Simulation summary

HSE06 gives a neutral vacant cobalt site in Na2AuCoO4 in Amm2 (supercell size: 32 atoms) (remark: not the ground state; doubtful) a calculated width of the largest electronic gap close to EF of 1.088 eV.
r2SCAN gives Sc9Ni3PtAu5 in Cm (near pair) a closest separation of the Pt atom pair of 3.178 angstrom.
MACE-MPA-0 (machine-learned potential) gives neutral nickel on the iridium site in HfIrRhNi in Pmmm (32-atom simulation cell, with respect to the elemental phases) a formation energy of 0.20 eV.
r2SCAN gives Hf5Te4Se4 in C2/m a near-Fermi-level density of states (DOS, window half-width ≈ 0.4 eV) of 0.403 states/eV per atom and an energy of mixing ΔE_mix (reference states: Hf5Te8 and Hf5Se8, both in space group C2/m) of 24.80 meV/atom.
MS-B86bl predicts that a cobalt substitutional on iridium in Sr2CaIr in Pnma (on 1 of 8 sublattice sites) (remark: doubtful: it includes the strain energy of another functional's geometry) has an energy of substitution of 1.73 eV.
PET-OMat-S (machine-learned potential) gives ordered In0.2Ga0.8P in R3m an elastic stiffness c44 of 39.21 GPa, a Hill-averaged Poisson ratio of 0.245, an empirical Vickers hardness estimate of 6.613 GPa, a longitudinal acoustic velocity (polycrystalline average) of 5.589 km s⁻¹, a vt (polycrystal) of 3.249 km s⁻¹ and an elastic-constant Debye temperature TD of 383.3 K.
r2SCAN predicts that a neutral vacant nickel site in Sc3Pd2Ni in P4/mmm (supercell size: 24 atoms) has a near-Fermi-level density of states (DOS, window half-width ≈ 0.4 eV) of 0.663 states/eV per atom.
r2SCAN+D3(BJ) predicts that SnVPtS6 in Cm has an average distance d_avg from Pt to the 6 nearest atoms of 2.400 angstrom and an average distance d_avg from V to the 6 nearest atoms of 2.412 angstrom.
SG4 gives neutral indium on the gallium site (site 3 of 3) in Ba2In3Ga4Sn in P-4m2 (supercell size: 30 atoms) a near-Fermi-level density of states (DOS, window half-width ≈ 0.4 eV) of 0.348 states/eV per atom.
PET-OMat-S (machine-learned potential) gives neutral aluminum on the titanium site (site 2 of 2) in ordered Ti2Ga0.5Al0.5N in P-6m2 (32-atom simulation cell, with respect to the elemental phases) a formation energy of 1.99 eV.
HSE06 gives a neutral vacant strontium site in SrHgSn in Cmc2_1 (supercell size: 24 atoms) a near-Fermi-level density of states (DOS, window half-width ≈ 0.4 eV) of 0.245 states/eV per atom.
LDA predicts that anti-CdI2-type Ti2O in P-3m1 has a near-Fermi-level density of states (DOS, window half-width ≈ 0.4 eV) of 0.436 states/eV per atom.
r2SCAN predicts that Al substituting for Cd in K2CdSn in Cmcm (1 in 8) (remark: doubtful) has a total spin magnetic moment of the cell of 0.011 Bohr magnetons and a largest single-site spin moment (m_max) of 0.008 Bohr magnetons.
r2SCAN predicts that Sr2PdAl in R3m has an E_form of -0.50 eV per atom.
r2SCAN gives the SrRu2SiP (1 0 0) surface in I4mm (d_slab = 6.2 Å) a calculated energy band gap of 0.00 eV.
PBEsol gives SrCaPtAl in R3m a K0 of 28 GPa.
r2SCAN0 gives a neutral Te vacancy (6-fold site) in CsGdZnTe3 in Cmcm (36-atom cell) a calculated width of the largest electronic gap close to EF of 2.603 eV, a calculated highest occupied to lowest unoccupied eigenvalue gap of 2.603 eV, a total spin magnetic moment of the cell of 42 Bohr magnetons and a largest single-site spin moment (m_max) of 6.859 Bohr magnetons. When undoped CsGdZnTe3 (Cmcm) is measured, the band gap is 2.13 eV (single crystal, single-crystal optical absorption).
HSE06 gives Hf2FePdSb2 in I-42d an E_form of -0.58 eV per atom.
r2SCAN gives CsGaBiH in P3m1 a Hill shear modulus of 13.77 GPa, a Hill Young's modulus EH of 34.53 GPa, an elastic stiffness c11 of 55.01 GPa, an elastic stiffness c12 of 16.79 GPa, an elastic stiffness c13 of 11.93 GPa and an elastic stiffness c33 of 29.94 GPa.
HSEsol gives a neutral O vacancy (1-fold site) in Cu2MoO5 in C2/m (32-atom cell) a calculated width of the largest electronic gap close to EF of 0.821 eV, a calculated highest occupied to lowest unoccupied eigenvalue gap of 0.821 eV, a total spin magnetic moment of the cell of 6 Bohr magnetons and a largest single-site spin moment (m_max) of 0.726 Bohr magnetons.
PBEsol predicts that ordered Cu2HfSe2.5S0.5 in Pm has an absorption edge at α = 10 μm⁻¹ of 1.563 eV, a reflectance R at λ = 589 nm of 40.89 %, a real part of the complex refractive index at 589 nm of 3.894, an optical extinction coefficient at a wavelength of 589 nm of 1.549, a real part of the complex refractive index at 193 nm of 1.948 and an optical extinction coefficient at a wavelength of 193 nm of 1.760.
BEEF-vdW predicts that plutonium(III) iodide (PuI3) in Cmcm (remark: doubtful) has a near-Fermi-level density of states (DOS, window half-width ≈ 0.4 eV) of 1.434 states/eV per atom and a spin polarization ratio near the Fermi energy of 99.01 %.
MACE-MPA-0 (machine-learned potential) predicts that Hf4CoAg in P4/mmm has a K0 of 115 GPa.
BEEF-vdW predicts that a neutral Pt vacancy in Ti3Pt2PdZn2Al in Amm2 (27-atom cell) has a near-Fermi-level density of states (DOS, window half-width ≈ 0.4 eV) of 0.796 states/eV per atom.
HSE06 predicts that the Sb4Te3 (11-20) surface in R-3m (d_slab = 10.8 Å) has a calculated energy band gap of 0.00 eV.
r2SCAN+D3(BJ) gives Bi substituting for P in RbK2P in Fm-3m (1 in 8) an energy of substitution of -0.45 eV.
PET-MAD-S 1.6 (machine-learned potential) gives a gallium substitutional on tin in K2SnHfSe4 in P2/m (on 1 of 4 sublattice sites) an energy of substitution of 0.34 eV.
r2SCAN predicts that the RhCu4Zn5 (1 0 1) surface in P4/mmm (d_slab = 5.8 Å) has a near-Fermi-level density of states (DOS, window half-width ≈ 0.2 eV) of 0.391 states/eV per atom.
r2SCAN+SOC predicts that the TiRh4Al5 (1 1 0) surface in P4/mmm (d_slab = 8.3 Å) has a near-Fermi-level density of states (DOS, window half-width ≈ 0.2 eV) of 0.496 states/eV per atom.
HSE06 gives a (11-20) film of BaPdAgZn (about 9 Å thick, with Cu for the outermost Ag) an electron work function of 3.06 eV.
HSEsol predicts that a (110) film of magnesium dicarbide (MgC2) (~14 Å thick, outermost C replaced by Si) has a calculated minimum direct energy gap of 2.897 eV.
MS-B86bl gives ordered NbMo0.5W0.5PtAl5 in Fmm2 (remark: doubtful: it includes the strain energy of another functional's geometry) an E_form of -0.46 eV per atom.